First-principles data

In the lab, unstrained AlSb (F-43m) shows a band gap of 1.6 eV (300 K). Within HSE06@PBE, wurtzite aluminum antimonide (shear strain of +4.5% between the [11-20] and [0001] directions) is found to have a calculated band gap of 1.43 eV.
Within r²SCAN+SOC, Li2Sr6SbAsO12 [#148] ((11-20) in-plane biaxial strain of +1.6%) (remark: doubtful) is found to have a hole mass (harmonic mean over directions) of 2.233 m_e.
NbNi9Al2 [P4/mmm] (+1.5% uniaxial strain along [100]) was studied in optB88-vdW, where its energy relative to the unstrained cell equals 1.320 meV/atom and its uniaxial stress, positive in tension equals 2.256 GPa.
YSc2InN4 [#139] (uniaxial [110] strain of -3%) was studied in PET-MAD-S 1.6 (machine-learned potential), where its volume equals 12.4 Å³/atom.
Within r²SCAN, AlB3N4 [#25] is found to have a calculated smallest direct gap of 3.299 eV.
Zn4Te2SSe [C2] (Amm2 order) was studied in PET-OMat-S (machine-learned potential), where its volume equals 25.6 Å³/atom.
ordered Ta5Ge1.5Si1.5 [#42] was studied in GGA-PBE, where its lattice constant a equals 5.174 Å, its lattice constant b equals 14.23 Å, its lattice constant c equals 14.29 Å, its density equals 13.33 g/cm³, its mean distance to the nearest neighbour equals 2.640 Å and its shortest distance from Ta to its first shell of neighbours equals 2.576 Å.
LuInGaAlO6 [Cm] was studied in GGA-PBE, where its formation energy equals -2.42 eV/atom.
Measurements on TiO2 (I41/amd) find a volume of 11.35 Å³/atom (298 K, diffraction). anatase (titanium dioxide) was studied in GGA-PBEsol, where its volume equals 11.4 Å³/atom.
A sheet of In2TeSe was studied in PW91 (remark: without LO-TO splitting), where its highest zone-center phonon frequency equals 202 cm-1.
Measurements on Fe (Im-3m) find a Debye temperature of 467 K (α, bulk). Within LDA, bcc iron is found to have an elastic Debye temperature of 553.3 K.
Within GGA-PBEsol, SnSi2Ge3 [#9] ((001) in-plane biaxial strain of +1.5%) (remark: doubtful: the gap is so narrow that the bands may be crossed or inverted) is found to have a calculated band gap of 0.08 eV.
Within SCAN, YbMg2SbBi [P3m1] (-0.75% uniaxial strain along [0001]) is found to have a volume of 28.3 Å³/atom.
Within MACE-MPA-0 (machine-learned potential), ScInO3 [#155] ((0001) in-plane biaxial strain of -4.5%) is found to have an energy relative to the unstrained cell of 50.39 meV/atom and a mean in-plane stress, positive in tension of -14.47 GPa.
Ag3CuI4 [P-43m] (+1.6% biaxial strain in the (110) plane) was studied in r²SCAN (remark: doubtful: it includes the strain energy of another functional's geometry), where its energy relative to the unstrained cell equals 4.308 meV/atom.
Experiment gives SnTe (Fm-3m) a volume of 31.45 Å³/atom (diffraction). rock-salt SnTe [Fm-3m] was studied in GGA-PBEsol, where its volume equals 30.9 Å³/atom.
Within LAK, ordered SnS0.5Se0.5 [#166] (R-3m-type order, 25% pairs of dissimilar atoms) (remark: doubtful: it includes the strain energy of another functional's geometry) is found to have an energy relative to the R-3m order with 12% unlike pairs of 0.106 meV/atom.
Within PET-OMat-S (machine-learned potential), ordered Hf0.5Zr0.5N [#59] is found to have a lowest optical phonon at the zone centre (negative if imaginary) of 129.0 cm⁻¹.
Within GGA-PBEsol, YSc3InN5 [#8] ((010) in-plane biaxial strain of -1%) is found to have a longest distance from In to its first shell of neighbours of 2.370 Å and a strain normal to the (010) plane of 0.553 %.
TiMo2Ni9 [#160] (uniaxial [0001] strain of +1%) was studied in GGA-PBEsol, where its volume equals 11.5 Å³/atom.
When ZrN (Fm-3m) is measured, the formation enthalpy is -87 kcal/mol, or -1.89 eV/atom (298 K). Within GGA-PBEsol, rock-salt zirconium nitride is found to have a formation energy of -1.97 eV/atom.
chalcopyrite magnesium silicon arsenide [#122] was studied in GGA-PBEsol, where its lowest optical phonon at the zone centre (negative if imaginary) equals 71.01 cm⁻¹.
ZnGeN2 [P-6m2] was studied in LDA (remark: doubtful: it includes the strain energy of another functional's geometry), where its formation energy equals 0.51 eV/atom.
Within GGA-PBEsol, RhTe2 [Pnnm] is found to have a density of states within about 0.2 eV of the Fermi level of 0.726 states/eV per atom.
Within revPBE, ordered Sn0.5Ge0.5O2 [#88] (remark: doubtful) is found to have a hole mass (harmonic mean over directions) of 6.830 m_e.
Zr2Al3C4 [#194] was studied in PET-MAD-S 1.6 (machine-learned potential), where its volume equals 12.0 Å³/atom.
Within LDA, NaBSe2 [#156] is found to have a lowest optical phonon at the zone centre (negative if imaginary) of -70.05 cm⁻¹.
ordered In0.25Al0.75N [#6] ((001) in-plane biaxial strain of +1.5%) was studied in GGA-PBE, where its hole mass (harmonic mean over directions) equals 0.695 m_e, its energy relative to the unstrained cell equals 5.391 meV/atom and its mean in-plane stress, positive in tension equals 4.905 GPa.
Within GGA-PBE, rhombohedral Sb [R-3m] (-1% biaxial strain in the (0001) plane) is found to have a strain normal to the (0001) plane of 1.279 %.
Within PET-OMat-S (machine-learned potential), Hf2Zr3N5 [C2/m] (+2.4% biaxial strain in the (010) plane) is found to have an energy relative to the unstrained cell of 17.96 meV/atom and a mean in-plane stress, positive in tension of 9.998 GPa.
Within WC, ordered Sn0.5Ge0.5 [#216] is found to have a volume of 29.2 Å³/atom.
MnCoNi6 [#12] was studied in GGA-PBE, where its calculated band gap equals 0.00 eV.